Simulation summary

Na3YBr6 [R-3] was studied in r2SCAN+rVV10, where its energy of formation equals -1.9 eV per atom.
Within r2SCAN+U, Li5Fe2O7 [P-1] is found to have a net moment of 0.0 μB per atom.
rhombohedral LaAlO3 [R-3c] was studied in HSE (remark: without LO-TO splitting), where its top optical phonon equals 770 cm⁻¹.
Within GGA-PBE, V5SnB2 [I4/mcm] is found to have a shear modulus of 110 GPa and a Young's modulus of 272 GPa.
Within r2SCAN+rVV10, ordered CuI0.25Br0.5Cl0.25 [Pm] is found to have a volume of 22 Å³ per atom.
Li2VSiO5 [C2/m] was studied in r2SCAN+U, where its net moment equals 0.0 μB per atom.
Within r²SCAN, AuBe5-type ZrCu5 is found to have a net moment of 0.0 μB per atom.
LiGeCl3 [R3c] was studied in rev-vdW-DF2, where its density equals 2.61 g/cm³ and its energy above competing phases equals 3 meV/atom.
hexagonal LaCl3 was studied in r2SCAN0, where its energy of formation equals -2.9 eV per atom. When it is measured, the formation enthalpy is -263.6 kcal/mol (298 K).
Within r²SCAN, Sr2NiH5 [Pmn21] is found to have a largest atomic moment of 0.65 μB, a magnetisation of 0.00 T and a lead of parallel spins over the best other order of -25.5 meV per magnetic atom.
BiNbO4 [Cmc2_1] was studied in HSE, where its computed band gap equals 3.5 eV. Experiment gives BiNbO4 (Pnna) a band gap of 3.08 eV (powder, diffuse reflectance).
Within r2SCAN+rVV10, Bi3O2ClF4 [P-1] is found to have a computed band gap of 4.1 eV.
Ac2AgSn [Fm-3m] was studied in r²SCAN, where its energy of formation equals -0.5 eV per atom.
Fe2Sc2F13 [P-4] was studied in r²SCAN, where its largest atomic moment equals 4.05 μB, its magnetisation equals 0.00 T and its lead of parallel spins over the best other order equals -2 meV per magnetic atom.
Within r²SCAN, WN2 [P-6m2] is found to have a density of 12.32 g/cm³, an energy above competing phases of 108 meV/atom and a cohesive energy of 6.21 eV/atom. Experiment gives WN2 (phase not stated) a density of 7.7 g/cm³ (298 K).
Within r2SCAN+D4, LaTeI [Pnma] is found to have a volume of 35 Å³ per atom.